Calculated properties

At the r2SCAN level, RaAuH2 [Cmcm, No. 63] shows a net magnetic moment of 0.00 μB per atom.
At the HSE06 level, LiDyTi2O6 [Pmn21] (remark: 4f levels left out) shows a computed band gap of 4.58 eV.
At the HSE06 level, NiCr2Se2S2 [C2/m] shows a computed least direct gap of 1.65 eV.
According to HSE06, ordered K0.5Na0.5GaH4 [R-3m, No. 166] has a computed least direct gap of 6.02 eV.
At the r²SCAN+rVV10 level, RbBaBr3 [R3c, No. 161] shows a formation energy of -2.25 eV per atom.
According to rev-vdW-DF2, LiPbO(OH) [P4/nmm, No. 129] has a volume of 12.1 Å³ per atom.
At the r2SCAN level, benitoite (BaTiSi3O9) shows a largest coupling of a longitudinal thickness vibration of 0.0 %, a largest longitudinal piezoelectric strain coefficient of 0.1 pC/N, a largest longitudinal piezoelectric stress coefficient of 0.01 C/m², a largest transverse coefficient e31,f of a clamped film of 0.01 C/m², a largest longitudinal piezoelectric voltage coefficient of 0.9 mV m/N and a largest harvesting figure e31,f²/ε of 0.0 GPa.
According to G0W0 from r²SCAN, Sc3AsO6 [P-3, No. 147] has a least direct gap by G0W0 from r2SCAN of 6.21 eV and an excess of the least direct gap over the band gap by G0W0 from r2SCAN of 0.24 eV.
At the PBEsol level, Lu5NiPb3 [P63/mcm] shows a mean linear thermal expansion at 300 K in the full quasi-harmonic approximation by PBEsol of 14.3 10⁻⁶/K, a share of the other modes' expansion at 300 K that stiffening modes cancel, by PBEsol of 0.0 % and a mismatch with 21 × 10⁻⁶/K of the mean linear thermal expansion at 300 K by PBEsol of 7.7 10⁻⁶/K.
According to r2SCAN, alpha-lead dioxide has a shear modulus of 46 GPa and a Young's modulus of 123 GPa.
At the r2SCAN level, TiTaH7As4O18 [P1, No. 1] shows a net magnetic moment of 0.00 μB per atom.
At the Boltzmann equation in PET-MAD, on a structure that the potential relaxed and DFT didn't level, lithium metathiogermanate [Cmc2_1, No. 36] (temperature: 300) shows a share of the lattice thermal conductivity that is tunnelling between modes at 300 K by the Boltzmann equation in a learned potential of 2 %, a share of the heat-carrying phonons' scattering that is by four-phonon collisions at 300 K by the Boltzmann equation in a learned potential of 15 % and a free path beyond which half of the heat is carried at 300 K by the Boltzmann equation in a learned potential of 44.3 nm.
At the r²SCAN+rVV10 level, Cu3AuB4Se8 [P-4, No. 81] shows a density of 6.39 g/cm³, an energy above competing phases of 89 meV/atom and a cohesive energy of 4.06 eV/atom.
At the PBEsol level, La5ThAl2 [Amm2] shows a resistivity at 300 K of 241.6 μΩ cm.
According to r2SCAN, Mn2PtZn [I4/mmm, No. 139] has a formation energy of -0.47 eV per atom.
At the HSE06 level, cadmium metagermanate perovskite [Pnma, No. 62] shows a computed band gap of 2.94 eV.
At the PBE0 level, Nb4ReOs3 [Im-3m, No. 229] shows a computed band gap of 0.00 eV.
At the r²SCAN+rVV10 level, TlLuS2 [P-3m1] shows a density of 7.40 g/cm³ and a cohesive energy of 4.93 eV/atom.
At the the Bethe-Salpeter equation (on r²SCAN's bands, from G0W0's gap) level, K2Ge3O7 [C2/c] (gap: G0W0) shows a computed photon energy of the first bright exciton (counted from G0W0's gap) of 4.76 eV.
According to r²SCAN+rVV10, LiZr3SbTe3 [P2_1/m, No. 11] has a net magnetic moment of 0.00 μB per atom.
According to PBE, VMnFe2Co2 [P3m1] has a largest atomic moment of 2.27 μB, a magnetisation of 1.39 T and a size of the spin polarisation at Fermi level of 56 %.
At the r2SCAN level, CaPd3 [Pm-3m, No. 221] shows a spin polarisation of the current, negative for the minority spin of 0.0 %, a lowest plasma frequency of any direction of 4.48 eV, a highest plasma frequency of any direction of 4.48 eV, a resistivity times mean free path of 13.4 10⁻¹⁶ Ω m², a resistivity times mean free path, along the best axis of 13.4 10⁻¹⁶ Ω m² and a resistivity times mean free path, along the worst axis of 13.4 10⁻¹⁶ Ω m².
According to r2SCAN, LiY3SiSe6S [P6_3, No. 173] has an electronic permittivity of 7.54.
Experimentally, AgI (P63mc) has a highest zone-centre phonon of 112 cm⁻¹ (nanostructure, Raman scattering). At the r²SCAN+rVV10 level, NaCl-type silver iodide (remark: without LO-TO splitting) shows a highest zone-center phonon frequency of 67 cm⁻¹.